MACE-MPA-0 (machine-learned potential) run on Cd₄SnGeO₈ (space group C2/m), +1% isotropic strain within the (010) plane finished: volume = 14.0 Å³ per atom
DFT (PBEsol) run on InZn₂ (space group C2/m) finished: volume = 17.9 Å³ per atom
DFT (r2SCAN) run on Au₂In₂PbSb (space group R3m) finished: volume = 25.7 Å³ per atom
DFT (LDA) run on Nb₂BP (space group P6₃/mmc) finished: volume = 13.6 Å³ per atom
DFT (PBEsol) run on SnPbSi (space group Imm2) finished: volume = 31.0 Å³ per atom
PET-OMat-S (machine-learned potential) run on AlB2-type ScB2 (space group P6/mmm), +1.6% biaxial strain in the (0001) plane finished: volume = 10.4 Å³ per atom [observed: unstrained ScB2 (P6/mmm): volume 10.08 Å³/atom (diffraction)]
SOGGA11 run on ZrTe (space group I4₁md) finished: volume = 24.3 Å³ per atom [observed: ZrTe (P-6m2): volume 23.68 Å³/atom (diffraction)]
PET-OMat-S (machine-learned potential) run on Mg₂Au₄Se₅S₃ (space group P1) finished: volume = 21.8 Å³ per atom
HSE12 run on Rb2AlH5 (space group P4/mmm) finished: volume = 17.3 Å³ per atom
hybrid DFT (HSE06) run on ZnTe (space group P6₄22), +2.4% isotropic strain within the (112̄0) plane finished: volume = 26.9 Å³ per atom [observed: unstrained ZnTe (F-43m): volume 28.08 Å³/atom (diffraction)]
PET-MAD-S 1.6 (machine-learned potential) run on CaLa2Cu (space group P4mm) finished: volume = 30.2 Å³ per atom
DFT (PBEsol) run on Pd₂CuSn₄ (space group R3̄m) finished: volume = 20.4 Å³ per atom
r2SCAN+rVV10 run on SnMoS₄ (space group Cm), +3% isotropic strain within the (100) plane (remark: doubtful: this method may have relaxed the cell to another structure than the given one) finished: volume = 21.9 Å³ per atom
hybrid DFT (HSE06) run on CaCdAsH (space group P6₃mc), uniaxial strain ε = +1.5% along [112̄0] finished: volume = 20.6 Å³ per atom
DFT (LDA) run on TiAs₂S₆ (space group R3), +1.5% isotropic strain within the (0001) plane finished: volume = 23.0 Å³ per atom
MACE-MPA-0+D3(BJ) (machine-learned potential) run on GeSiC₂ (space group P4̄m2), pressurized to 5 GPa finished: volume = 10.9 Å³ per atom
SCAN+rVV10 run on Mg3N2 (space group P63/mmc) finished: volume = 12.4 Å³ per atom
PET-MAD-S 1.6 (machine-learned potential) run on Mg2BN2Cl (space group C2/c) finished: volume = 14.9 Å³ per atom [observed: Mg2BN2Cl (Pbca): volume 14.26 Å³/atom (diffraction)]
DFT (PBEsol) run on PbSnS2 (space group Pmmn) finished: volume = 24.6 Å³ per atom
DFT (r2SCAN) run on BaBiO₂Cl (space group I4mm) finished: volume = 21.8 Å³ per atom
rigid-ion Morse (force field) run on MgZnO₂ (space group P4/nmm), pressurized to 3 GPa finished: volume = 9.1 Å³ per atom
r2SCAN+D3(BJ)-ATM run on PdCuGa₂ (space group P4/mmm) finished: volume = 13.8 Å³ per atom
hybrid DFT (HSE06) run on HgCd₃S₂Te₂ (space group P3m1) finished: volume = 30.3 Å³ per atom
DFT (PBEsol) run on antiperovskite Ca₃SnO (space group Pm3̄m), +0.75% isotropic strain within the (110) plane finished: volume = 22.1 Å³ per atom [observed: unstrained Ca3SnO (Pm-3m): volume 22.59 Å³/atom (diffraction)]